Calculated properties

| Compound | Symmetry | Functional | Remark | Atomic volume [Å³ per atom] | observed |
|---|---|---|---|---|---|
| monoclinic CrAgP2S6 | P2/c, no. 13 | r2SCAN+rVV10 | not the ground state | 20.3 | volume = 20.25 Å³/atom (293 K, diffraction) |